First-principles data

1. orthorhombic AlIn<sub>2</sub>Sb<sub>3</sub> (010) in Imm2, film thickness 6.8 Å: HSE06 computed minimum direct band gap 1.320 eV
2. ceric oxide, (111)-oriented slab, ~9 Å thick: r2SCAN computed minimum direct band gap 2.253 eV
3. monoclinic Al<sub>5</sub>InAs<sub>6</sub> (100) in C2, film thickness 18.3 Å: HSE06 computed minimum direct band gap 1.642 eV
4. hexagonal HfK<sub>2</sub>H<sub>6</sub> (10-10) in P-62m, film thickness 5.4 Å: r2SCAN computed minimum direct band gap 3.571 eV
5. monoclinic ZnCaAs (010) in C2/m, film thickness 10.5 Å: r2SCAN computed minimum direct band gap 0.783 eV
6. cubic AgLuCs<sub>2</sub>F<sub>6</sub> (110) in Fm-3m, film thickness 6.4 Å: N12-SX computed minimum direct band gap 4.134 eV
7. BaH2TeO2F4 in Pmn21, (100) surface, 16.4 Å film: HISS computed minimum direct band gap 7.126 eV; vs expt.: bulk BaH2TeO2F4 (Pmn21): optical gap = 5.9 eV
8. orthorhombic Zn<sub>4</sub>BeSe<sub>3</sub>Te<sub>2</sub> (100) in Imm2, film thickness 4.0 Å: HSE06 computed minimum direct band gap 2.975 eV
9. CdZn4Te5 in I-4, (100) surface, 4.9 Å film: r2SCAN computed minimum direct band gap 2.232 eV
10. YAgOSe in R-3m, (11-20) surface, 7.9 Å film: HISS computed minimum direct band gap 2.407 eV
11. rhombohedral Cd<sub>4</sub>NaAs<sub>3</sub> (11-20) in R-3m, film thickness 11.1 Å: r2SCAN (remark: doubtful: the gap is so narrow that the bands may be crossed or inverted) computed minimum direct band gap 0.069 eV
12. RbLaSe2 in R-3m, (11-20) surface, 4.4 Å film: HSE06 computed minimum direct band gap 3.499 eV